Calculated properties

| crystal | space group | system | observed | method | remark | result |
|---|---|---|---|---|---|---|
| stannous oxide (SnO) | Pmn2_1, No. 31 | -3% biaxial strain parallel to (010) | - | r2SCAN+rVV10 | doubtful | directional harmonic mean hole mass ⟨1/mh*⟩⁻¹ 0.906 m_0 |
| IrRu2 | I4/mcm, No. 140 | - | - | revPBE | - | density of states within about 0.4 eV of the Fermi energy 1.391 states/eV per atom |
| t-hafnium dioxide | - | - | - | DFT (LDA) | - | relative total energy (P21/c phase taken as zero) 33.92 meV atom⁻¹ |
| Pb3S2Se | P-3m1 | - | - | DFT-r2SCAN | - | computed band gap 0.69 eV |
| PtNi5 | Pmmm, No. 47 | uniaxial [001] strain of -3% | - | DFT-PBE | - | magnetization M 0.60 μB/atom |
| CdZnI4 | - | sheet | - | DFT-HSE06 | - | computed band gap 3.23 eV |
| RhCo7 | C2/m, No. 12 | uniaxial [001] strain of -2% | - | PET-OMat-S (machine-learned potential) | - | cell volume per atom 11.3 Å^3/atom |
| InSbSeTe2 | R3m, No. 160 | - | - | PBE+D3(BJ) | - | cell volume per atom 28.9 Å^3/atom |
| Hf2TiS6 | - | sheet, -0.5% biaxial strain in its plane | - | PET-MAD-S 1.6 (machine-learned potential) | - | E_strained − E_unstrained 0.505 meV atom⁻¹; mean in-plane stress (σxx + σyy)/2 (negative in compression) -0.445 N/m |
| SnGe4S5 | Cm, No. 8 | - | - | DFT-PBEsol | - | ⟨d⟩ from the S site to its 6 NNs 2.735 angstrom |
| MnCoNi6 | Pmm2 | - | - | DFT-r2SCAN | - | magnetization M 1.21 μB/atom |
| CdZn4Se5 | I-4m2 | - | - | DFT (LDA) | - | enthalpy of formation -0.63 eV atom⁻¹ |
| Ru3Rh | P-6m2, No. 187 | - | - | DFT-PBEsol | without LO-TO splitting | highest-frequency Γ mode without LO–TO splitting 269 cm⁻¹ |
| Ga6P2AsSb3 | Pm, No. 6 | -2.4% biaxial strain parallel to (001) | - | PET-MAD-S 1.6 (machine-learned potential) | - | E_strained − E_unstrained 12.39 meV atom⁻¹; half-trace of the in-plane stress tensor (compression negative) -3.466 GPa |
| TaTiSi2 | Cmmm, No. 65 | - | - | DFT-PBE | doubtful | density of states within about 0.2 eV of the Fermi energy 0.543 states/eV per atom |
| NaFeSn2O6 | C2/c, No. 15 | non-spin-polarized | - | DFT-PBE | doubtful: it includes the strain energy of another functional's geometry | energy relative to the ferromagnetically initialized state 1065 meV per Fe atom |
| CuPt-ordered Ga2PAs | R3m | - | - | SevenNet-l3i5 (machine-learned potential) | - | cell volume per atom 22.1 Å^3/atom |
| CSiGe2 | R3m, No. 160 | - | - | DFT-PBE | - | density of states within about 0.2 eV of the Fermi energy 0.113 states/eV per atom |
| low quartz (silicon dioxide) | - | -3% biaxial strain parallel to (0001) | unstrained SiO2 (P3221): volume = 12.57 Å³/atom (diffraction) | DFT-PBE | - | cell volume per atom 11.9 Å^3/atom |
| Ga5BP6 | Cm, No. 8 | - | - | PET-MAD-S 1.6 (machine-learned potential) | - | bulk modulus 89 GPa |
| InGa6AlN8 | P-42m, No. 111 | +2.4% biaxial strain parallel to (001), zero out-of-plane strain | - | MACE-MPA-0+D3(BJ) (machine-learned potential) | - | E_strained − E_unstrained 14.62 meV atom⁻¹; half-trace of the in-plane stress tensor (compression negative) 7.941 GPa |
| BaLiTeF | P4/nmm, No. 129 | - | - | DFT-PBEsol | - | θD from elastic constants 242.6 K |
| Sr2ZrPbO6 | P4/mmm, No. 123 | in the Ba2ZrPbO6 lattice | - | DFT-PBE | - | stiffness matrix element C33 217.5 GPa; stiffness matrix element C44 57.32 GPa; ν (Hill average) 0.251; longitudinal sound velocity vl (polycrystalline) 5.704 km/s; transverse wave speed cT in a polycrystalline solid 3.288 km/s; θD from elastic constants 434.4 K |
| iron digermanide (FeGe2) | Fmmm, No. 69 | +2% biaxial strain parallel to (110), zero out-of-plane strain | - | DFT-PBEsol | - | magnetization M 0.00 μB/atom |